Calculated properties

compound  space group  system  method  remark  result  expt.
M'-yttrium tantalate  -  As substituting for Ta (As_Ta), sublattice concentration 1/4  GW (G0W0@HSE06)  -  calculated largest eigenvalue gap in the neighborhood of the Fermi level 6.573 eV; calculated energy separation between the highest filled and lowest empty states 6.573 eV  YTaO4 (P2/c): optical gap = 5.1 eV (at an unstated temperature, from absorption and luminescence, on a powder)
ordered In₀.₂Ga₀.₈P  No. 160  -  r2SCAN0  -  calculated largest eigenvalue gap in the neighborhood of the Fermi level 2.882 eV; calculated energy separation between the highest filled and lowest empty states 2.882 eV  -
Hf3Ge3N8  C2  Si substituting for Ge (site 1 of 2), 1 in 6  AM05  -  calculated largest eigenvalue gap in the neighborhood of the Fermi level 1.814 eV; calculated energy separation between the highest filled and lowest empty states 1.814 eV  -
wolframite-type magnesium molybdate  -  Sb substituting for Mo (Sb_Mo), sublattice concentration 1/4  HSE06  -  calculated largest eigenvalue gap in the neighborhood of the Fermi level 2.803 eV; calculated energy separation between the highest filled and lowest empty states 0.520 eV; M_tot per cell 1 Bohr magnetons; highest spin moment of any atom 0.362 Bohr magnetons  undoped MgMoO4 (C2/m): band gap = 4.97 eV (single crystal, optical absorption edge)
FeSrO₆I  No. 149  neutral native I interstitial (Iᵢ), supercell size: 27 atoms  HSE06  not the ground state  calculated largest eigenvalue gap in the neighborhood of the Fermi level 1.390 eV; calculated energy separation between the highest filled and lowest empty states 0.335 eV; M_tot per cell 14 Bohr magnetons; highest spin moment of any atom 4.124 Bohr magnetons  -
high-pressure clinoenstatite (magnesium metasilicate)  No. 15  -  HSE12  -  calculated largest eigenvalue gap in the neighborhood of the Fermi level 7.208 eV; calculated energy separation between the highest filled and lowest empty states 7.208 eV  MgSiO3 (enstatite, Pbca): band gap = 8.8 eV (300 K, normal-incidence specular reflectance)
Cd₆S₅Se  No. 146  -  M06-2X  -  calculated largest eigenvalue gap in the neighborhood of the Fermi level 4.360 eV; calculated energy separation between the highest filled and lowest empty states 4.360 eV  -
ordered Cd₀.₅Hg₀.₅Se₀.₅Te₀.₅  No. 26  -  HSE06  -  calculated largest eigenvalue gap in the neighborhood of the Fermi level 0.700 eV; calculated energy separation between the highest filled and lowest empty states 0.700 eV  -
Sr2Zn2Sb2O  P63/mmc  B substituting for Zn, 1 in 12  HSE06  doubtful  calculated largest eigenvalue gap in the neighborhood of the Fermi level 0.664 eV  -
LiCs₂PO₄  No. 36  neutral Li-site vacancy (V_Li), supercell size: 32 atoms  r2SCAN+rVV10  -  calculated largest eigenvalue gap in the neighborhood of the Fermi level 5.290 eV; calculated energy separation between the highest filled and lowest empty states 0.015 eV  -
SnMn₂CaO₆  No. 146  Mg substituting for Mn (Mg_Mn) (site 2 of 2), sublattice concentration 1/8  HISS  -  calculated largest eigenvalue gap in the neighborhood of the Fermi level 2.642 eV; calculated energy separation between the highest filled and lowest empty states 2.642 eV; M_tot per cell 27 Bohr magnetons; highest spin moment of any atom 4.357 Bohr magnetons  -
ordered In₀.₂Ga₀.₂Al₀.₆N  No. 8  Ge substituting for Al (Ge_Al) (site 2 of 3), sublattice concentration 1/9  HSE06  -  calculated largest eigenvalue gap in the neighborhood of the Fermi level 2.702 eV; calculated energy separation between the highest filled and lowest empty states 0.000 eV  -
PbPdF₆  No. 148  Br substituting for F (Br_F), sublattice concentration 1/24  RS-DDH  -  calculated largest eigenvalue gap in the neighborhood of the Fermi level 3.554 eV; calculated energy separation between the highest filled and lowest empty states 3.554 eV  -
ScOCl  -  I substituting for Cl in a sheet, 1 in 8  HISS  -  calculated largest eigenvalue gap in the neighborhood of the Fermi level 5.248 eV; calculated energy separation between the highest filled and lowest empty states 5.248 eV  -
orthorhombic magnesium germanium nitride  -  vanadium substituting for Ge, sublattice concentration 1/8  OFR2  doubtful  calculated largest eigenvalue gap in the neighborhood of the Fermi level 2.264 eV  MgGeN2 (Pna21): band gap = 4.28 eV (film, optical transmittance)
CuK₄CsO₂Se  No. 123  Cd substituting for Cu (Cd_Cu), sublattice concentration 1/4  HSE06  -  calculated largest eigenvalue gap in the neighborhood of the Fermi level 1.560 eV; M_tot per cell 1 Bohr magnetons; highest spin moment of any atom 0.085 Bohr magnetons  -
ordered Mg₀.₅Hg₀.₅Te  No. 15  Al substituting for Mg (Al_Mg), 12.5% Al doping  r²SCAN  -  calculated largest eigenvalue gap in the neighborhood of the Fermi level 0.969 eV; calculated energy separation between the highest filled and lowest empty states 0.000 eV  -
NbSrNO₂  No. 99  La substituting for Sr (La_Sr), sublattice concentration 1/8  PBEsol  -  calculated largest eigenvalue gap in the neighborhood of the Fermi level 1.076 eV; calculated energy separation between the highest filled and lowest empty states 0.000 eV  undoped NbSrNO2 (alloy, I4/mcm): band gap = 1.9 eV (optical absorption edge)
Al₅GaP₆  No. 157  Si substituting for Al (Si_Al) (site 1 of 2), sublattice concentration 1/15  HSE06  -  calculated largest eigenvalue gap in the neighborhood of the Fermi level 2.232 eV; calculated energy separation between the highest filled and lowest empty states 0.000 eV  -
wurtzite-stannite CZTS  -  -  HSE06  doubtful  calculated largest eigenvalue gap in the neighborhood of the Fermi level 1.264 eV  -
ordered RbMg₀.₅Cd₀.₅F₃  No. 225  Cu substituting for Cd (Cu_Cd), sublattice concentration 1/4  HSE06  -  calculated largest eigenvalue gap in the neighborhood of the Fermi level 4.569 eV; calculated energy separation between the highest filled and lowest empty states 4.569 eV; M_tot per cell 1 Bohr magnetons; highest spin moment of any atom 0.857 Bohr magnetons  -
Na2GaI3  C2/m  -  PBEsol  -  calculated largest eigenvalue gap in the neighborhood of the Fermi level 2.354 eV; calculated energy separation between the highest filled and lowest empty states 2.354 eV  -
La₃SO₃  No. 148  neutral Cu at an interstitial site (Cuᵢ), supercell size: 28 atoms  LDA  -  calculated largest eigenvalue gap in the neighborhood of the Fermi level 2.226 eV; calculated energy separation between the highest filled and lowest empty states 0.000 eV  -
Y2GeO5  C2/c  -  HSE06  -  calculated largest eigenvalue gap in the neighborhood of the Fermi level 5.867 eV; calculated energy separation between the highest filled and lowest empty states 5.867 eV  -
CdCu₂GeSe₂Te₂  No. 5  Si substituting for Ge (Si_Ge), sublattice concentration 1/4  PBE0  -  calculated largest eigenvalue gap in the neighborhood of the Fermi level 1.518 eV; calculated energy separation between the highest filled and lowest empty states 1.518 eV  -
RbBe4As3  P4/mmm  neutral Be interstitial, 64-atom cell  r2SCAN+D3(BJ)-ATM  -  calculated largest eigenvalue gap in the neighborhood of the Fermi level 0.882 eV; calculated energy separation between the highest filled and lowest empty states 0.000 eV  -
thortveitite-type Ca2As2O7  C2/m  Sn substituting for As, 1 in 6  TASK  -  calculated largest eigenvalue gap in the neighborhood of the Fermi level 4.176 eV; calculated energy separation between the highest filled and lowest empty states 0.945 eV  -
CuBS₂  No. 122  Ni substituting for Cu (Ni_Cu), sublattice concentration 1/8  DD-PBE0  -  calculated largest eigenvalue gap in the neighborhood of the Fermi level 1.856 eV; calculated energy separation between the highest filled and lowest empty states 1.856 eV; M_tot per cell 1 Bohr magnetons; highest spin moment of any atom 0.796 Bohr magnetons  CuBS2 (I-42d): optical gap = 3.61 eV (at an unstated temperature, by diffuse reflectance, on a powder)
sulvanite-type NbCu₃Te₄  -  Ge substituting for Nb (Ge_Nb), sublattice concentration 1/4  r²SCAN  -  calculated largest eigenvalue gap in the neighborhood of the Fermi level 0.470 eV; calculated energy separation between the highest filled and lowest empty states 0.000 eV  -
SrB2PtO6  R-3  Ge substituting for B, 25% Ge  HSE06  -  calculated largest eigenvalue gap in the neighborhood of the Fermi level 1.846 eV; calculated energy separation between the highest filled and lowest empty states 1.671 eV; M_tot per cell 1 Bohr magnetons; highest spin moment of any atom 0.171 Bohr magnetons  -
ScNaRb₂Br₆  No. 87  I substituting for Br (I_Br) (2-fold site), sublattice concentration 1/30  MS0  -  calculated largest eigenvalue gap in the neighborhood of the Fermi level 3.765 eV; calculated energy separation between the highest filled and lowest empty states 3.765 eV  -
RuLi₃O₄  No. 13  Cl substituting for O (Cl_O) (next to 5 Li and 1 Ru), sublattice concentration 1/16  evGW0@r2SCAN  -  calculated largest eigenvalue gap in the neighborhood of the Fermi level 2.226 eV; calculated energy separation between the highest filled and lowest empty states 2.226 eV  -